MACE-MPA-0 (machine-learned potential) run on IrAu2CdZn4 (R-3m) finished: elastic stiffness coefficient c11 = 159.1 GPa, elastic stiffness coefficient c12 = 99.96 GPa, elastic stiffness coefficient c13 = 63.29 GPa, elastic stiffness coefficient c33 = 159.9 GPa, elastic stiffness coefficient c44 = 8.74 GPa
PBE+D3(BJ) run on NaLiB2O4 (I-4) (remark: doubtful: the cell isn't fully relaxed) finished: volume = 8.0 Å³ per atom
PET-OMat-S (machine-learned potential) run on Hf2Ag (Cmcm) finished: bulk modulus K = 104 GPa
DFT (PBEsol) run on 3C-carborundum, +1% biaxial strain in the (001) plane, other dimensions held finished: strain energy per atom = 3.277 meV/atom, mean in-plane normal stress in the tension-positive convention = 5.056 GPa
PET-OMat-S (machine-learned potential) run on HfSiCSn (P3m1) (remark: without LO-TO splitting) finished: highest Γ-point phonon frequency = 839 1/cm
PW91 run on Ir3Se8 (R-3) (remark: doubtful) finished: density of states within about 0.4 eV of the Fermi energy = 0.289 states/eV per atom
DFT (PBEsol) run on Ti3Ru2Al3 (Pmm2), -0.8% uniaxial strain along [100] finished: net magnetization = 0.01 μB per atom
DFT (PBEsol) run on Sc4YN5 (Immm) finished: ΔE_f = -1.98 eV/atom
DFT (PBE) run on ScGa2AlO6 (R-3), R-3 order with 100% unlike pairs (remark: doubtful) finished: directional harmonic mean hole mass ⟨1/m_h*⟩⁻¹ = 1.972 mₑ
PW91 run on lead monotelluride (PbTe) (Pm-3m) finished: density of states within about 0.2 eV of the Fermi energy = 0.602 states/eV per atom, average v_F = 5.971 10⁵ m/s
PET-MAD-S 1.6 (machine-learned potential) run on ScNbH2 (Pmmm), +3.6% biaxial strain in the (100) plane (remark: without LO-TO splitting) finished: highest Γ-point phonon frequency = 1483 1/cm
DFT (PBE) run on Tm3La2Co3Ga2 (I2_13) finished: unit-cell edge length a = 9.443 Å
DFT (PBEsol) run on CSi3O8 (C2) finished: wavenumber of the lowest-lying optical phonon at the Brillouin zone centre (negative if imaginary) = 80.57 1/cm
DFT (PBEsol) run on ordered Cd0.25Zn0.75Se (P-43m), +0.8% biaxial strain in the (001) plane finished: mass density = 5.423 g cm⁻³, average nearest-neighbor distance ⟨d_NN⟩ = 2.477 Å, minimum first-shell distance around Cd = 2.609 Å, largest Cd–ligand distance in the first coordination shell = 2.609 Å, lattice strain perpendicular to the (001) planes = -1.020 %
DFT (PBE) run on wurtzite aluminium antimonide, -1.2% biaxial strain in the (11-20) plane (remark: doubtful) finished: ε_s = 12.9; vs measured: unstrained AlSb (F-43m): static permittivity = 12.04
DFT-LDA run on lanthanum tritelluride (LaTe3) (Cmcm), -1% uniaxial strain along [010] finished: volume = 30.9 Å³ per atom